Calculated properties

mBJ run on Ba4Zr3O10 (I4/mmm) (remark: doubtful) finished: hole mass (harmonic mean over directions) = 1.753 m_e
r²SCAN run on barium antimonate (No. 15) finished: volume = 15 Å³ per atom [measured: BaSb2O6 (P-31m): volume 15.59 Å³/atom (294 K, diffraction)]
r²SCAN run on Pb5SnZnSe7 (R3m) finished: density = 7.574 g/cm³, mean distance to the nearest neighbour = 2.925 Å, lattice constant a = 4.255 Å, lattice constant c = 74.37 Å, mean distance from the Se site to its 6 nearest neighbours = 3.036 Å
OFR2 run on Sn4CSi3 (Amm2), +1% biaxial strain in the (001) plane, other dimensions held finished: computed band gap = 0.0 eV
GGA-PBEsol run on Cd2 Hg2 Mg1 S5 (No. 160), pressure: 4 GPa finished: volume = 23 Å³ per atom
r2SCAN+D3(BJ) run on MgSn5O6 (P4mm), -1% biaxial strain in the (001) plane finished: computed smallest direct gap = 1.616 eV
GGA-PBEsol run on Fe3CoSi4 (R3) finished: lattice constant a = 6.222 Å, lattice constant c = 7.647 Å, density = 6.584 g/cm³, mean distance to the nearest neighbour = 2.266 Å
r²SCAN run on Bi1 Li1 (No. 194) finished: volume = 23 Å³ per atom
HSE06+D3 run on selenium monosulfide (No. 1), pressure: 3 GPa finished: computed smallest direct gap = 2.482 eV
GGA-PBEsol run on thoreaulite (Ta2SnO6), pressure: 20 GPa finished: hole mass (harmonic mean over directions) = 0.616 m_e
GGA-PBEsol run on Cu1 Nb1 (No. 221) finished: volume = 15 Å³ per atom
WC run on F1 H4 K5 (No. 166) finished: median energy of the optical transitions = 6.319 eV
OFR2 run on YSc2Pb4 (Immm) finished: density of states within about 0.2 eV of the Fermi level = 0.539 states/eV per atom
PET-OMat-S (machine-learned potential) run on Ni1 Ti1 (No. 157), under uniaxial strain of -2% in the [0001] direction finished: energy relative to the unstrained cell = 1.486 meV/atom, uniaxial stress, positive in tension = -1.791 GPa
HSE run on nickel pyrovanadate (No. 15) (remark: not the ground state) finished: volume = 13 Å³ per atom [measured: Ni2V2O7 (P21/c): volume 11.33 Å³/atom (diffraction)]
rev-vdW-DF2 run on Cu2 F12 Mg1 (No. 115), pressure: 1 GPa (remark: doubtful: the gap is so narrow that the bands may be inverted) finished: hole mass (harmonic mean over directions) = 2.048 m_e
DFT-LDA run on Pd (Fm-3m) finished: volume = 14 Å³ per atom [measured: volume 14.71 Å³/atom (diffraction)]
revM11 run on Pb2CaB6O12 (R-3) finished: computed band gap = 10.7 eV
DFT-LDA run on O8 S2 Tl1 V1 (No. 12) finished: net moment = 0.2 μB per atom
MS2 run on rock-salt GeC (Fm-3m) finished: density of states within about 0.2 eV of the Fermi level = 0.405 states/eV per atom, mean Fermi velocity = 7.150 10⁵ m/s
HSE run on Ni1 Ta2 W3 (No. 5), pressure: 8 GPa finished: volume = 16 Å³ per atom
r²SCAN run on LaZrNO2 (Pmma) finished: computed band gap = 1.7 eV [measured: LaZrNO2 (Pnma): band gap 2.8 eV]
vdW-DF2 run on Hg1 Pb3 Se2 Te2 (No. 65), (010)-plane biaxial strain: +2.4%, cell clamped out of plane finished: mean in-plane stress, positive in tension = 1.954 GPa
r²SCAN run on Al4 Cd1 O1 Sb4 (No. 160) (remark: doubtful: the gap is so narrow that the bands may be inverted) finished: mean electron mass = 0.09 electron masses